DFT results

Compound	Symmetry	System	expt.	Method	Remark	Result
Sr2Mg4Sn3Bi	P-4m2, #115	-	-	TASK	-	average DOS within approximately ±0.4 eV of the Fermi level 0.107 states/eV per atom
Nb3AlC2N2	P3m1	neutral Al-on-Nb antisite (next to 1 C and 3 N), 32-atom cell	-	r²SCAN	-	mean outward displacement of first-shell atoms from the defect site -0.146 Å; largest displacement magnitude among host-lattice atoms 0.229 Å
Cu2O	Cmcm	-	Cu2O (Pn-3m): volume = 12.96 Å³/atom (diffraction)	PBEsol	-	atomic volume 13 Å3/atom
Hg2ZnS3	Cmc21, #36	(100) slab, t_film = 18.1 Å	-	PET-OMat-S (machine-learned potential)	-	γ_surf 0.2 J m⁻²
Mn2CoBi3S6	C2/m	-	-	optB86b-vdW	-	magnetization M 0.3 Bohr magnetons per atom
TiV3Ru8Ni4	I4/mmm, #139	-	-	HSE06	-	enthalpy of formation -0.2 eV per atom
Mo2Ru3Si3Ge2	P2/m	neutral Ru vacancy (next to 2 Ge, 2 Mo, 4 Ru and 6 Si), 30-atom cell	-	HSE06	-	average DOS within approximately ±0.4 eV of the Fermi level 0.427 states/eV per atom
Mn2Pd3Ag6	C2/m	-	-	PBEsol+DMFT	-	maximum long-time d-shell magnetic moment in the paramagnetic phase 3.945 μB; highest instantaneous on-site magnetic moment of the d electrons 4.017 μB
PtAg	Pmmn	-	-	HSEsol+SOC	-	average DOS within approximately ±0.2 eV of the Fermi level 0.348 states/eV per atom; average band velocity magnitude at EF 8.463 10⁵ m/s
La6AuIn2	P-62m, #189	-	-	N12	-	average DOS within approximately ±0.4 eV of the Fermi level 1.497 states/eV per atom
Ba2Sr3Pd	Immm	(100) surface, 8.8 Å film	-	rev-vdW-DF2	doubtful: it includes the strain energy of another functional's geometry	γ_surf 0.5 J m⁻²
TaWMo5	I4mm, #107	neutral tantalum-on-molybdenum antisite (site 5 of 5), 35-atom cell, μi = μi(pure element)	-	r2SCAN+SOC	doubtful: it includes the strain energy of another functional's geometry	ΔEf 0.0 eV
Sr2CdO3	Imm2, #44	neutral cadmium vacancy, 30-atom cell, μi = μi(pure element)	-	HSE06	doubtful: it includes the strain energy of another functional's geometry	ΔEf 4.5 eV
PtNiZn3	C2/c	(001) surface, 8.6 Å film	-	PBEsol	-	average DOS within approximately ±0.2 eV of the Fermi level 0.400 states/eV per atom
Mg5La4Y	P4/mmm, #123	(110) slab, t_film = 11.0 Å	-	r²SCAN	-	γ_surf 0.9 J m⁻²
B2 ScAu	-	-	band gap = 0 eV (CsCl type, a metal, no gap)	OFR2	-	calculated electronic band gap 0.0 eV
cubic perovskite BaNbO3	Pm-3m, #221	-	-	PBEsol+DMFT	-	maximum long-time d-shell magnetic moment in the paramagnetic phase 0.205 μB; highest instantaneous on-site magnetic moment of the d electrons 1.488 μB
IrSbTe	P213, #198	-	-	PET-MAD-S 1.6 (machine-learned potential)	-	atomic volume 23 Å3/atom
ordered TaW0.8Mo0.2	P4/mmm, #123	-	-	PBEsol	-	lowest zone-centre optic mode frequency (negative when imaginary) 42.20 cm^-1
Sr2TaNb4CO8	Imma, #74	short dopant–dopant distance	-	r²SCAN	-	average DOS within approximately ±0.4 eV of the Fermi level 0.217 states/eV per atom
Zr3Ti2Ag	P4/mmm	-	-	r2SCAN+SOC	-	average DOS within approximately ±0.2 eV of the Fermi level 1.104 states/eV per atom
TaRuPd2	P4/mmm, #123	zirconium on the tantalum site, substituted fraction x = 1/8	-	vdW-DF3-opt1	-	average DOS within approximately ±0.4 eV of the Fermi level 0.701 states/eV per atom
In4Bi3SbO8	R-3m	-	-	LDA	doubtful: it includes the strain energy of another functional's geometry	enthalpy of formation -1.5 eV per atom
La2Lu2Te2SeS	P2/m, #10	-	-	PET-OMAD-S (machine-learned potential)	-	aggregate shear-wave velocity VS 1.613 km/s; Debye temperature derived from elastic moduli 180.6 K
HfTa3V4C8	Pm	neutral C vacancy (site 7 of 8), 32-atom cell, from the pure elements	-	r2SCAN+SOC	doubtful: it includes the strain energy of another functional's geometry	ΔEf 0.3 eV
AgIF6	Fm-3m, #225	platinum on the silver site, substituted fraction x = 1/4	-	LDA	doubtful	total spin magnetic moment of the cell 0.371 μB; maximum local spin moment 0.045 μB
La2Pd6P	R-3m, #166	(0001) slab, t_film = 5.7 Å	-	HSE06	-	calculated electronic band gap 0.0 eV
LuSeO3Cl	Pnma, #62	(010) slab, t_film = 10.2 Å	-	PBEsol	-	CBM depth below vacuum 3.2 eV
ZrTa3Ir4Si4	Pm, #6	neutral tantalum vacancy (next to 6 Ir, 5 Si, 2 Ta and 2 Zr), 24-atom cell, μi = μi(pure element)	-	LDA	doubtful: it includes the strain energy of another functional's geometry	ΔEf 3.2 eV
PtAuAl4	P4/mmm, #123	-	-	SCAN+rVV10	-	average DOS within approximately ±0.4 eV of the Fermi level 0.351 states/eV per atom
VW3Cr4	P4/mmm, #123	(110) slab, t_film = 6.3 Å	-	HSEsol	-	calculated electronic band gap 0.0 eV
NbAs2	C2/m	Mn substituting for Nb, 1 in 16	-	r2SCAN+rVV10	-	substitutional energy 2.0 eV